formula; space group; system; method; remark; result; measured
BiAu17Al18S36; Amm2, No. 38; -; B3LYP; -; heat of formation -0.90 eV atom⁻¹; -
Sn7OsSi16O48; P2; (10-2) surface; r2SCAN; -; specific surface energy 1.32 J/m2; -
Cu24AsSe6S5; P1, No. 1; -; r2SCAN; -; heat of formation -0.14 eV atom⁻¹; -
LaPaB4C2(0001) surface; R-3m, No. 166; -; r2SCAN; -; specific surface energy 1.41 J/m2; -
HfTaC2; P6_3/mmc, No. 194; -; r2SCAN; -; "shear modulus 145 GPa; Young's modulus 374 GPa"; HfTaC2 (alloy, Fm-3m): Young's modulus 523.8 GPa
LaGaTe2; R-3m, No. 166; -; HSE06; -; theoretical energy gap 0.88 eV; -
LiTaIrGa; F-43m, No. 216; -; the study of doping limits (r2SCAN+rVV10, against HSE06's band edges); -; "p-type doping limit above the VBM -0.59 eV; E_CBM − E_pin for n-type doping 0.48 eV"; -
In8Ga16PN23(13-1) surface; Pm, No. 6; -; r2SCAN; -; specific surface energy 1.56 J/m2; -
Ir7As5Te3Se8(0001) surface; R3, No. 146; -; r2SCAN+rVV10; may be polar; specific surface energy 1.40 J/m2; -
Ir5Si4; P4/m; (132) surface; r2SCAN; -; WF 4.91 eV; -
Zr4Ti3Ge2C6; P6_3/mmc, No. 194; -; r2SCAN; -; heat of formation -0.82 eV atom⁻¹; -
VO(OH); I4/m, No. 87; -; r2SCAN; -; total magnetic moment per atom 0.50 Bohr magnetons per atom; -
InHf2GeTe2; P-4m2, No. 115; -; r2SCAN+rVV10; -; atomic volume 22.2 Å^3/atom; -
Rb32ThTi7O32(110) surface; P1, No. 1; -; r2SCAN; -; specific surface energy 0.33 J/m2; -
NaAlHfO4; Pnma, No. 62; -; HSE06; -; theoretical energy gap 5.57 eV; -
LiNbW3S8; P6_3/mmc, No. 194; -; r2SCAN; -; "shear modulus 37 GPa; Young's modulus 89 GPa"; -